First-principles data

compound & symmetry & method & K$_{0}$ [GPa] & measured \\
\hline
MgAs$_{2}$Se$_{4}$ & R-3m, No. 166 & r²SCAN+rVV10 & 42 & - \\
La$_{5}$Te$_{5}$S$_{2}$ & C2/m, No. 12 & r²SCAN+rVV10 & 55 & - \\
Ca$_{3}$Si & Pnma, No. 62 & r2SCAN meta-GGA & 27 & - \\
cesium hexafluoroplatinate(IV) & Fm-3m, No. 225 & r2SCAN meta-GGA & 17 & - \\
γ-copper(II) pyrovanadate & - & r2SCAN meta-GGA & 78 & bulk modulus 67 GPa (give or take 8, at room temperature, by x-ray diffraction under pressure, on a single crystal) \\
Sr$_{3}$CaMn$_{2}$FeO$_{10}$ & I4mm, No. 107 & r²SCAN+U & 153 & - \\
AgScCr$_{2}$O$_{7}$ & C2, No. 5 & r²SCAN+U & 97 & - \\
Cr$_{3}$CAs & Cmcm, No. 63 & r2SCAN meta-GGA & 111 & - \\
La6Ge2PS3 & C2/m & r²SCAN+rVV10 & 72 & - \\
Ba5Au5Zn2 & C2/m & r2SCAN meta-GGA & 32 & - \\
ordered YAgTe$_{1.5}$S$_{0.5}$ & Cm, No. 8 & r²SCAN+rVV10 & 53 & - \\
HfMoP & P-62m, No. 189 & r2SCAN meta-GGA & 216 & - \\
LaMg6In2 & P4/mmm & r2SCAN meta-GGA & 45 & - \\
V$_{6}$PdSb & Pm-3, No. 200 & r2SCAN meta-GGA & 134 & - \\
AuV2N & #166 & r2SCAN meta-GGA & 196 & - \\
Mg$_{2}$RhGeSi & C2/m, No. 12 & r2SCAN meta-GGA & 96 & - \\
Y$_{5}$Ga$_{2}$Ge & I4/mcm, No. 140 & r2SCAN meta-GGA & 64 & - \\
ordered ZnSnSb$_{1.5}$P$_{0.5}$ & C2, No. 5 & r²SCAN+rVV10 & 55 & - \\
Ni$_{7}$AlAs$_{2}$ & I4/mmm, No. 139 & r2SCAN meta-GGA & 181 & - \\
Nb$_{2}$AuC & R-3m, No. 166 & r2SCAN meta-GGA & 200 & - \\
Sc$_{3}$SnO & Pm-3m, No. 221 & r2SCAN meta-GGA & 108 & - \\
Nb$_{9}$Ni$_{4}$Ge & I4/mcm, No. 140 & r2SCAN meta-GGA & 198 & - \\
ZrVSb & I4/mmm, No. 139 & r2SCAN meta-GGA & 116 & - \\
vulcanite copper(II) telluride & - & r²SCAN+rVV10 & 29 & - \\